First-principles data

compound & space group & system & functional & remark & result & lab value \\
\hline
Yb4SiSe3 & Fmmm & - & SG4 & - & DOS within ~0.4 eV of E_F 0.656 states/eV per atom & - \\
Sc2SeTe2 & R3m & - & HSE06 & - & calculated smallest direct gap 1.877 eV & - \\
HfNi2Ru4Zn & Amm2 & biaxially strained by -2.25% in the (001) plane, cell otherwise fixed & PBEsol & - & DOS within ~0.2 eV of E_F 0.882 states/eV per atom; ΔE vs. the undeformed cell 24.30 meV/atom; average in-plane normal stress (+ tensile, − compressive) -13.66 GPa & - \\
MnCoSn & I4mm & - & r2SCAN & - & DOS within ~0.2 eV of E_F 0.690 states/eV per atom; mean carrier speed at the Fermi energy 3.167 10⁵ m/s; spin polarisation near the Fermi level -60.64 %; maximum atom-resolved spin moment 3.743 μ_B & - \\
ordered In0.25Sc0.75N & R3m & biaxially strained by +3.6% in the (0001) plane & r2SCAN & - & electron effective mass 0.30 m_e & - \\
InRhF6 & R-3 & - & r2SCAN & - & electron effective mass 2.20 m_e & - \\
C10HgMn2O10 & P-1 & biaxially strained by +4.5% in the (010) plane & r²SCAN+rVV10 & without LO-TO splitting & top zone-centre optical mode 2129 cm⁻¹ & - \\
In3Se4 & R-3m & at 2 GPa & LDA & - & DOS within ~0.2 eV of E_F 0.162 states/eV per atom & - \\
Ba2BO3Br & P321 & - & AM05 & - & ΔH_f -2.7 eV per atom & - \\
Si & Ia-3 & uniaxial strain ε = +1.2% along [001] & WC & - & mean atomic volume 18 Å^3/atom & unstrained Si (Ia-3): volume 18.26 Å³/atom (diffraction) \\
Nb3Cr & C2/m & - & SevenNet-l3i5 (machine-learned potential) & doubtful: it relaxed to a cell whose proportions differ from the given one's by over 8% & mean atomic volume 17 Å^3/atom & - \\
AgCuAlInS4 & I-4 & - & MACE-MPA-0 (machine-learned potential) & - & mean atomic volume 22 Å^3/atom & - \\
Nb4AlGeC2 & P-6m2 & - & SCAN & - & calculated band gap E_g 0.0 eV & - \\
Fe2IrB3 & R32 & - & PBEsol+SOC & - & DOS within ~0.2 eV of E_F 0.530 states/eV per atom & - \\
Zr5Co2SiGe3 & P3m1 & - & PBEsol & - & mean atomic volume 18 Å^3/atom & - \\
Hf2FeIr2CoGa2 & P-4m2 & - & PBEsol & - & incompressibility 213 GPa & - \\
PbGe3Se2Te2 & Fmm2 & - & PBEsol & - & mean atomic volume 27 Å^3/atom & - \\
Rb2LaReN4 & I-4 & - & HSE06 & - & calculated smallest direct gap 2.958 eV & - \\
KNbO3 & Pm-3m & at 4 GPa & LAK & - & mean atomic volume 13 Å^3/atom & KNbO3 (P4mm) at ambient pressure: volume 12.98 Å³/atom (diffraction) \\
Nb3Mo3PbGe & R3 & - & HSE06 & - & DOS within ~0.2 eV of E_F 0.328 states/eV per atom & - \\
Ni3GeSi2 & Pmm2 & - & PET-OMat-S (machine-learned potential) & doubtful & mean atomic volume 12 Å^3/atom & - \\
chalcopyrite AgInS2 & I-42d & -1.5% uniaxial strain along [110] & HSE06 & - & calculated smallest direct gap 1.558 eV; m_h* (harmonic average over directions) 0.442 m_e & unstrained AgInS2 (chalcopyrite, I-42d): band gap 1.87 eV (direct) \\
ordered Hg0.4Cd0.6Te & R3m & biaxially strained by -1% in the (11-20) plane & SOGGA & - & ΔE vs. the undeformed cell 1.537 meV/atom; average in-plane normal stress (+ tensile, − compressive) -0.661 GPa & - \\
Mg3N2 & P-3m1 & +3% biaxial strain in the (11-20) plane, other dimensions held & optB88-vdW & - & electron effective mass 0.14 m_e & - \\
Co3PtCu4 & P2/m & +0.8% biaxial strain in the (001) plane & r2SCAN & - & largest Pt–ligand distance in the first coordination shell 2.663 Å; strain component in the direction normal to (001) -1.286 % & - \\
UNi4Al & F-43m & - & HISS & - & calculated band gap E_g 0.0 eV & - \\
CuTePSe & R3m & on the lattice of CuTeAsSe & mBEEF & doubtful: the gap is so narrow that the bands may be crossed or inverted & calculated band gap E_g 0.1 eV & - \\
Ta2HfS4Te2 & P3m1 & - & r²SCAN+D3(BJ) & - & mean atomic volume 22 Å^3/atom & - \\
6H-ZnS & P6_3mc & uniaxial strain ε = -3% along [11-20] & MN12-SX & doubtful: the result may owe much to the strain of another method's geometry & calculated band gap E_g 3.0 eV & unstrained ZnS (6H, P63mc): band gap 3.84 eV \\
Cs2InBiI6 & Fm-3m & - & TPSSh & - & calculated smallest direct gap 0.980 eV & - \\
C3H6N8 & P-1 & at 0.5 GPa & r2SCAN & doubtful & m_h* (harmonic average over directions) 2.615 m_e & - \\
MgZr2Mo & P4/mmm & - & SOGGA11 & doubtful: it relaxed to a cell whose proportions differ from the given one's by over 8%; without LO-TO splitting & top zone-centre optical mode 215 cm⁻¹ & - \\